Calculated properties

formula, space group, case, experiment, functional, result
InGa3As2Sb2, "Pm, no. 6", -1% biaxial strain in the (001) plane, -, PBEsol, strain energy 2.092 meV atom⁻¹; ⟨σ_∥⟩ (tension positive) -1.184 GPa
Ni4SiGe3, "Pm, no. 6", on the lattice of Pt4SiGe3, -, r2SCAN, density of electronic states g(E) within roughly 0.2 eV on either side of the Fermi level 0.355 states/eV per atom
RbTiSSe, "Pmm2, no. 25", -, -, HSE06, magnetic moment 0.25 μB per atom
HfWO5, C2, -, -, PBEsol, enthalpy of formation -2.74 eV atom⁻¹
Hf2SnSiO8, "I-4m2, no. 119", -, -, LDA, harmonic average of the effective mass of holes over crystal directions 3.211 m0
InBNAs, P-6m2, -, -, PET-MAD-S 1.6+D3(BJ) (machine-learned potential), volume per atom 18.9 Å³ per atom
Sc3InN4, "Cmmm, no. 65", -, -, PET-MAD-S 1.6+D3(BJ) (machine-learned potential), lowest zone-centre optic mode frequency (negative when imaginary) 152.8 cm⁻¹
V8CN, "P4/mmm, no. 123", at 6 GPa, -, MACE-MPA-0 (machine-learned potential), volume per atom 12.1 Å³ per atom
CoNi7Al8, Pmmm, -0.5% biaxial strain in the (001) plane, -, PBE, volume per atom 12.0 Å³ per atom
lonsdaleite-type tin, -, -1% biaxial strain in the (11-20) plane, -, PET-OMat-S (machine-learned potential), strain energy 1.742 meV atom⁻¹; ⟨σ_∥⟩ (tension positive) -0.770 GPa
zinc germanium nitride, "R-3m, no. 166", +0.5% biaxial strain in the (10-10) plane, "unstrained ZnGeN2 (Pna21): band gap 3.2 eV (powder, diffuse reflectance at room temperature)", PBEsol, theoretical minimum direct band gap 0.993 eV
AlB3N4, "P-43m, no. 215", +1.5% uniaxial strain along [111], -, GW (G₀W₀@PBEsol), theoretical minimum direct band gap 5.049 eV
zinc-blende AlP, F-43m, +1% biaxial strain in the (001) plane, "unstrained AlP (F-43m): electronic permittivity 7.54; unstrained AlP (zincblende, F-43m): refractive index 3 (at 500 nm)", PBEsol, lowest zone-centre optic mode frequency (negative when imaginary) 429.1 cm⁻¹; mean electronic dielectric constant ε_∞ 8.323; zero-frequency electronic refractive index (directional average) 2.885; extraordinary minus ordinary refractive index -0.019
4H-silicon carbide, "P63mc, no. 186", -1.2% biaxial strain in the (0001) plane, "unstrained SiC (4H, P63mc): hole mass 1 m_e (300 K)", r2SCAN, harmonic average of the effective mass of holes over crystal directions 0.674 m0
Pb4TeSe3, "Pm-3m, no. 221", -3.6% uniaxial strain along [111], -, PBEsol, lattice parameter a 6.166 Å; mass per unit volume 8.467 g/cm³; mean nearest-neighbour distance 3.083 Å; minimum first-shell coordination distance d_min of Pb 3.083 Å; d_max from Pb to its first coordination shell 3.083 Å; ⟨ε_⊥⟩ 1.374 %
Li3CrAl2O6, "P21/c, no. 14", -, -, PBE+U, magnetic moment 0.25 μB per atom